tetragonal LuGaO3 in No. 140 by PBE → volume 11.0 Å³/atom
hexagonal VS2 in No. 194 by PBE+D3(BJ) → volume 15.9 Å³/atom
rhombohedral In2SeS in No. 160 by PET-MAD-S 1.6+D3(BJ) (machine-learned potential) → volume 27.8 Å³/atom
HfZr2SiO8 in P-4m2 by PBE → volume 11.0 Å³/atom
ε-InSe in No. 187 by LDA → volume 28.2 Å³/atom
Ba3ZrTi2O9 in Cmmm, +0.8% uniaxial strain along [100] by PBE → volume 13.9 Å³/atom
trigonal Zn6S3Se2Te in No. 156 by PBE → volume 22.7 Å³/atom
beta-SiC, +1.5% biaxial strain in the (001) plane by EDIP (force field) → volume 10.6 Å³/atom [observed: unstrained SiC (F-43m): volume 10.35 Å³/atom (diffraction)]
monoclinic PbGeSi10 in No. 8 by r²SCAN → volume 21.6 Å³/atom
cubic Rb2SiF6 in No. 225, +0.5% uniaxial strain along [111] by PET-MAD-S 1.6 (machine-learned potential) → volume 16.5 Å³/atom
monoclinic IrPtSi2 in No. 11, +1% biaxial strain in the (010) plane by PBEsol → volume 14.7 Å³/atom
tetragonal In4AsSb3 in No. 115 by WC → volume 33.3 Å³/atom
monoclinic Ce2Pt2CdPb in No. 8 by PBE → volume 24.8 Å³/atom
bcc Ta by SCAN → volume 17.6 Å³/atom [observed: volume 18.06 Å³/atom (diffraction)]
wurtzite InN, +0.5% biaxial strain in the (11-20) plane by GFN1-xTB (tight binding) → volume 17.5 Å³/atom [observed: unstrained InN (P63mc): volume 15.39 Å³/atom (diffraction)]
cubic Cd3HgTe4 in No. 215, at 2 GPa by Stillinger-Weber (force field) → volume 32.4 Å³/atom